Calculations on SnPb₃SeS₃ (Pm-3m, #221) with HSE (remark: doubtful: it includes the strain energy of another functional's geometry) yield an energy of mixing from Pb4SeS3 and Sn4SeS3 in the Pm-3m structure of 10.90 meV/atom.
Calculations on tetragonal ZrO₂ with LDA yield a volume of 10.8 Å³/atom. When ZrO2 (P42/nmc) is measured, the volume is 11.16 Å³/atom (diffraction).
Calculations on Cs₂Rb₃KBr₆ (Cmmm, #65) with SevenNet-l3i5 (machine-learned potential) yield a shear modulus (Hill average) of 6.01 GPa, a Young's modulus (Hill average) of 15.80 GPa, a highest zone-centre vibration of the computed cell of 92.37 cm⁻¹, an energy of mixing from CsRbBr2 and RbKBr2 in the P4/mmm structure of 5.314 meV/atom, a Poisson's ratio (Hill average) of 0.313 and a longitudinal speed of sound in a polycrystal of 2.430 km/s.
With GGA-PBEsol, we obtain for the (110) face of ordered Mg₀.₅Zn₀.₅O (P4/mmm, #123) (12.7 Å thick film) a surface energy of 0.87 J/m2.
Calculations on In3GaSe4 (I-42m) with r²SCAN yield a volume of 27.2 Å³/atom.
With PET-OMat-S (machine-learned potential), we obtain for the (100) face of ε-Ag₃Sn (4.8 Å thick film) a surface energy of 0.54 J/m2.
Calculations on the (100) face of Ag₂CuSn (Pmmn, #59) (9.4 Å thick film) with GGA-PBE yield a density of states within about 0.2 eV of the Fermi level of 0.297 states/eV per atom.
With GGA-PBE, we obtain for the (010) face of PdNiGe₂ (Pmc2₁, #26) (17.8 Å thick film) a density of states within about 0.2 eV of the Fermi level of 0.396 states/eV per atom.
With AM05, we obtain for neutral Sc on the In site (Sc_In) in ordered Sc₀.₅In₀.₅N (R-3m, #166) (28-atom simulation cell, with respect to the elemental phases) (remark: doubtful: it includes the strain energy of another functional's geometry) a defect formation energy of -4.32 eV.
With HSE, we obtain for a thin film exposing the (110) face of AlAs (thickness ≈ 8 Å) a calculated smallest direct gap of 2.347 eV.
With revPBE, we obtain for the (110) face of NiH (Fm-3m, #225) (5.3 Å thick film) (remark: doubtful) a density of states within about 0.2 eV of the Fermi level of 0.669 states/eV per atom.
With GGA-PBE, we obtain for the (110) face of Fe₂PtCo (Pmmm, #47) (8.5 Å thick film) (remark: doubtful: it includes the strain energy of another functional's geometry) a surface energy of 1.96 J/m2.
With MACE-MPA-0+D3(BJ) (machine-learned potential), we obtain for Mg2Ge3O8 (C2/m) (remark: without LO-TO splitting) a top optical phonon of 728 cm-1.
With PBEsol+D3(BJ), we obtain for ordered In₀.₅Ga₀.₅Te (R-3m, #166) a density of states within about 0.4 eV of the Fermi level of 0.405 states/eV per atom.
Calculations on the (11-20) face of BiSb (R3m, #160) (8.9 Å thick film) with HSEsol yield an ionization energy of 4.60 eV.
Calculations on Br incorporated on the S sublattice (Br_S) (site 3 of 3) in ZrS₃ (P2₁/m, #11) (+2% biaxial strain in the (001) plane, 1/24 doping) with r²SCAN+D3(BJ)-ATM (remark: doubtful) yield a net spin moment of the cell of 0.333 μB and a largest spin moment on one atom of 0.165 μB.
With PET-MAD-S 1.6 (machine-learned potential), we obtain for the (010) face of alumotantite (AlTaO₄) (5.6 Å thick film) a surface energy of 0.99 J/m2.
With HSE06@PBE, we obtain for the (010) face of GeSiN₂O (Cc, #9) (5.7 Å thick film) a calculated band gap of 3.28 eV.
With AM05, we obtain for the (0001) face of rh-In₂O₃ (9.7 Å thick film) an ionization energy of 6.52 eV. Experimentally, In2O3 (Ia-3) has an ionisation energy of 8.15 eV.
Calculations on the (110) surface of zinc-blende AlP (F-43m) (3.9 Å film) with LDA yield an electron affinity of 3.84 eV.
Calculations on Ga incorporated on the Si sublattice (Ga_Si) (site 1 of 2) in alpha-Si₃N₄ (1 out of 12) with MS2 (remark: doubtful: the moment doesn't fit the electron count, so bands are partly filled on this k-mesh) yield a net spin moment of the cell of 0.500 μB and a largest spin moment on one atom of 0.179 μB.
With HSE06@PBE, we obtain for the (11-20) surface of NaInSe2 (R-3m) (6.0 Å film) an electron affinity of 3.47 eV.
Calculations on In incorporated on the Sn sublattice (In_Sn) in ZrSnS₃Se (P3m1, #156) (1 out of 4) with LDA (remark: doubtful) yield a net spin moment of the cell of 0.246 μB and a largest spin moment on one atom of 0.041 μB.
Calculations on Ti₂N₂O (Cmc2₁, #36) with GGA-PBE (remark: doubtful: the cells may differ in a second way, such as a distortion that only some of them made, so their differences needn't come from the stated change) yield a calculated band gap of 2.09 eV.